HSE06+D3 predicts that O6 Sr1 Te2 [R3, no. 146] has a highest zone-center phonon frequency of the computed cell of 740.0 1/cm.
PET-OMAD-S (machine-learned potential) predicts that Ag2 Pb1 S2 Se2 Si1 [Fmm2, no. 42] has a frequency of the lowest Γ-point optical mode (negative values denote imaginary frequencies) of 18.65 1/cm.
HSE06 gives Cu1 In2 [Fm3̄m, no. 225] a V/N of 21.3 Å^3/atom.
SCAN+rVV10 predicts that As1 Cs1 Na2 [Fm3̄m, no. 225] has an E_f of -0.40 eV/atom.
BEEF-vdW predicts that RbAlF4 [P4/mmm] has a V/N of 15.1 Å^3/atom. As measured, it has a volume of 14.07 Å³/atom (diffraction).
PBEsol+DMFT gives Ge6 Ta2 V1 [C222, no. 21] a largest persistent d-electron local moment in the paramagnet of 0.336 Bohr magnetons, a maximum short-time (τ = 0) d-shell moment of 1.923 Bohr magnetons and a quasi-particle mass in units of the bare band mass of 1.151.
GW (G0W0 from r2SCAN) predicts that Ag2 Si1 Te4 Zn1 [I4̄, no. 82] has a calculated bandgap energy of 1.59 eV.
LDA gives Al1 Au1 [P6̄m2, no. 187] a V/N of 17.9 Å^3/atom.
SevenNet-0 (machine-learned potential) predicts that Ba1 N1 O2 Ta1 [P4mm, no. 99] has a V/N of 14.4 Å^3/atom.
HSE06 gives Al5 Ge3 [P1, no. 1] (remark: doubtful: it relaxed to a cell whose proportions differ from the given one's by over 8%) a calculated bandgap energy of 0.00 eV.
TM gives Ba3 O9 Sc4 [R3̄m, no. 166] a conduction-band effective mass of 1.73 m_e.
HSE06 predicts that Fr1 O2 Pd1 [Cmcm, no. 63] has a V/N of 25.6 Å^3/atom.
PBEsol gives HfTiTaSn [P4mm] an elastic constant C13 of 103.2 GPa, an elastic constant C33 of 191.9 GPa, an elastic constant C44 of 85.39 GPa, a direction-averaged Drude plasma frequency of 3.789 eV, an ωp (basal plane) of 3.879 eV and a bare c-axis plasma frequency ωp,c of 3.604 eV.
LDA predicts that Co1 Mo1 N2 [P6₃mc, no. 186] has a DOS within ~0.2 eV of EF of 0.649 states/eV per atom, a spin polarisation near the Fermi level of -40.78 % and a largest atomic spin magnetic moment of 0.661 Bohr magnetons.
PBEsol gives La1 Lu1 O8 Ta2 [C2, no. 5] a harmonic average of the effective mass of holes over crystal directions of 1.971 m_e, a Voigt–Reuss–Hill shear modulus of 68.33 GPa, a VRH Young's modulus of 178.9 GPa, a highest zone-center phonon frequency of the computed cell of 798.0 1/cm, an energy relative to the composition-weighted average of LuTaO₄ and LaTaO₄ in their C2/c forms of 19.57 meV/atom and a ν (Hill average) of 0.309.
PBEsol gives Ti6Rh2MnCo3 [I4mm] a bulk modulus B0 of 191 GPa.
r2SCAN gives Co5 Ir1 Ni3 [P31m, no. 157] a DOS within ~0.4 eV of EF of 0.944 states/eV per atom, a spin polarisation near the Fermi level of -65.64 %, a highest zone-center phonon frequency of the computed cell of 277.1 1/cm, a largest atomic spin magnetic moment of 1.957 Bohr magnetons and an energy relative to the composition-weighted average of Ir₂Ni and Co₂Ni in their P3̄m1 forms of 2.943 meV/atom.
vdW-DF3-opt1 gives As1 Cs2 Rb1 [Fm3̄m, no. 225] (remark: without LO-TO splitting) a maximum zone-center phonon frequency (no LO-TO splitting) of 89 1/cm.
HISS+SOC predicts that Hf1 O6 Pb2 Ti1 [Imm2, no. 44] has a V/N of 13.9 Å^3/atom.
r2SCAN+SOC predicts that Mo1 Nb2 Ta1 W2 [Cmmm, no. 65] has a DOS within ~0.2 eV of EF of 0.706 states/eV per atom.
optB88-vdW predicts that Al1 Ga2 N4 Sc1 [Pmm2, no. 25] (+2% uniaxial strain along [100]) has a calculated bandgap energy of 2.45 eV.
vdW-DF2 gives O4 Pt1 Ti1 [I4₁md, no. 109] a calculated bandgap energy of 0.72 eV.
r2SCAN+D3(BJ)-ATM gives Ga3 O6 Sc1 [R3̄, no. 148] a static k value of 41.8.
PET-OMat-S (machine-learned potential) gives Co4 Pd1 Pt1 [F4̄3m, no. 216] a V/N of 12.6 Å^3/atom.